Calculated properties

Within MACE-MPA-0 (machine-learned potential), $\mathrm{Sb_{Ti}}$ (3-fold site) in NaBiTi$_{2}$O$_{6}$ (R3) (substituted fraction x = 1/8) is found to have a substitution energy of 5.30 eV.

NaSb (P21/c) was studied in DFT (r2SCAN), where its calculated smallest direct gap equals 0.884 eV. Experimentally, NaSb (P21/c) has a band gap of 0.8 eV (monoclinic, approximate).

ilmenite-type MgSnO3 (R-3) was studied in DFT (PBE), where its calculated band gap equals 2.32 eV. In experiments on MgSnO3 (phase not stated), the optical gap is 3.38 eV (film, direct allowed, spray-deposited from 1:1 Mg:Sn solution, annealed at 500 C, Tauc plot).

$\mathrm{Br_{S}}$ (next to 2 Pd and 1 Pt) in PtPdTe$_{2}$S$_{2}$ (Pm) (substituted fraction x = 1/8) was studied in rev-vdW-DF2, where its density of states within about 0.4 eV of the Fermi level equals 0.409 states/eV per atom.

$\mathrm{In_{Al}}$ in AlN (Fm$\bar{3}$m) (substituted fraction x = 1/16) was studied in DFT (PBEsol), where its substitution energy equals 4.86 eV.

a (100)-oriented WGeSi surface (Cmcm) (4.6-Å-thick slab) was studied in DFT (PBEsol), where its work function equals 4.59 eV.

NbTi$_{3}$Si$_{4}$ (Pmmm) was studied in DFT (PBEsol), where its density of states within about 0.4 eV of the Fermi level equals 0.608 states/eV per atom.

a (001)-oriented Cu$_{5}$Zn$_{2}$ surface (C2/m) (11.6-Å-thick slab) was studied in DFT (PBEsol), where its surface energy equals 1.76 J/m².

Within WC, a neutral P vacancy in B2NP (R3m) (28-atom cell) is found to have a net spin moment of the cell of 1 μB and a largest spin moment on one atom of 0.643 μB.

Within PBE+D3(BJ), a neutral Cu interstitial in Hf3S4Se2 (P-3m1) (36-atom cell) (remark: doubtful) is found to have a net spin moment of the cell of 0.118 μB and a largest spin moment on one atom of 0.010 μB.

Within PBE0@PBE, litharge (PbO) is found to have a calculated band gap of 2.70 eV. As measured, it has a band gap of 1.9 eV (tetragonal alpha-PbO, optical measurement).

The (001) surface of Au3Ag2 (Immm) (21.5 Å film) was studied in PET-OMAD-S (machine-learned potential), where its surface energy equals 1.19 J/m².

a (010)-oriented ZrGa$_{2}$ surface (Cmmm) (6.5-Å-thick slab) was studied in DFT (LDA) (remark: doubtful: it includes the strain energy of another functional's geometry), where its surface energy equals 1.46 J/m².

Within HSE06@PBE, neutral $\mathrm{Vac_{O}}$ (site 1 of 5) in SiO$_{2}$ (C2) (periodic cell with 24 atoms) is found to have a calculated widest gap near the Fermi level of 6.165 eV and a calculated gap between filled and empty levels of 6.165 eV. Measurements on undoped SiO2 (phase not stated) find a band gap of 9.0 eV (indirect).

Neutral $\mathrm{S_{i}}$ in SbSI (Pnma) (periodic cell with 24 atoms) was studied in HSE06@PBE, where its calculated widest gap near the Fermi level equals 1.694 eV and its calculated gap between filled and empty levels equals 1.694 eV. Measurements on undoped SbSI (paraelectric, Pnma) find an optical gap of 1.95 eV (300 K, optical absorption edge).

Li$_{7}$AgAuN$_{3}$ (R3m) was studied in DFT (r2SCAN), where its mean electron mass equals 0.23 electron masses.

Ga$_{2}$Al$_{5}$ (R$\bar{3}$m) was studied in DFT (PBE), where its lattice constant a equals 2.873 Å and its lattice constant c equals 50.02 Å.

Within DFT (LDA), Cs2CdHgCl6 (Fm-3m) is found to have a shear modulus (Hill average) of 12.27 GPa, a Young's modulus (Hill average) of 33.59 GPa, a Poisson's ratio (Hill average) of 0.369, a longitudinal speed of sound in a polycrystal of 3.498 km/s, a transverse speed of sound in a polycrystal of 1.596 km/s and an elastic Debye temperature of 177.9 K.

Within EAM (force field), Co$_{3}$NiCu$_{2}$ (C2/m) is found to have a volume of 11.3 Å³ per atom.

Within DFT (PBEsol), $\mathrm{In_{Ag}}$ in AgCuAl$_{2}$ (P$\bar{6}$m2) (11.1% In doping) is found to have a density of states within about 0.4 eV of the Fermi level of 0.322 states/eV per atom.

ordered Ge$_{0.25}$Si$_{0.75}$O$_{2}$ (C2/m) was studied in mBJ, where its calculated widest gap near the Fermi level equals 5.544 eV and its calculated gap between filled and empty levels equals 5.544 eV.

Neutral $\mathrm{Vac_{Bi}}$ (site 3 of 4) in Bi$_{2}$SbTe$_{3}$ (P3m1) (periodic cell with 36 atoms) was studied in PBE+D3(BJ), where its mean outward shift of the defect site's first shell of neighbours equals -0.407 Å and its largest shift of a host atom equals 0.423 Å.

An atomically thin sheet of ordered GaSe$_{0.5}$S$_{0.5}$ was studied in hybrid DFT (HSE06), where its calculated band gap equals 3.18 eV.

Within PET-OMat-S+D3(BJ) (machine-learned potential), γ-GaSe is found to have a volume of 24.5 Å³ per atom. When GaSe (P63/mmc) is measured, the volume is 24.24 Å³/atom (diffraction).

Within DFT (PBE), L12 Ag$_{3}$Au (Pm$\bar{3}$m) is found to have a density of states within about 0.4 eV of the Fermi level of 0.281 states/eV per atom, a shear modulus (Hill average) of 28.18 GPa, a Young's modulus (Hill average) of 77.45 GPa and an energy of mixing from Ag and Au in the Fm-3m structure of -45.25 meV/atom.

The (100) surface of TaWSi4 (C2/m) (12.0 Å film) was studied in DFT (PBEsol), where its mean distance to the nearest neighbour equals 2.576 Å, its distance between the film's outermost nuclei equals 10.41 Å and its shortest distance between two atoms equals 2.538 Å.

Neutral $\mathrm{Vac_{Te}}$ (site 4 of 4) in ordered W$_{0.25}$Mo$_{0.75}$Te$_{2}$ (P$\bar{6}$m2) (36-atom simulation cell, with respect to the elemental phases) was studied in MACE-MPA-0 (machine-learned potential) (remark: doubtful: it includes the strain energy of another functional's geometry), where its defect formation energy equals 2.24 eV.

Within DFT (PBE), Ga substituting for Al (6-fold site) in Pt2Al3 (P-3m1) (1 in 18) is found to have a lattice constant a of 4.238 Å, a lattice constant c of 5.248 Å, a mean distance from the doped site to its 6 nearest neighbours of 2.613 Å and a change in volume per atom of 0.231 %.

a (10$\bar{1}$0)-oriented delafossite AgCrO$_{2}$ surface (5.2-Å-thick slab) was studied in optB88-vdW (remark: not the ground state), where its net moment equals 0.74 μB per atom.

a (10$\bar{1}$0)-oriented LiGaS$_{2}$ surface (P$\bar{3}$m1) (12.2-Å-thick slab) was studied in PET-OMAD-S (machine-learned potential), where its surface energy equals 0.45 J/m².

a (100)-oriented Mg$_{2}$SnO$_{4}$ surface (Pbam) (10.4-Å-thick slab) was studied in PBEsol+D3 (remark: doubtful: it includes the strain energy of another functional's geometry), where its surface energy equals 1.96 J/m².

$\mathrm{O_{N}}$ (next to 6 Nb) in ordered Ta$_{0.25}$Nb$_{0.75}$N (P$\bar{6}$m2) (25% O doping) was studied in DFT (LDA), where its density of states within about 0.4 eV of the Fermi level equals 0.365 states/eV per atom.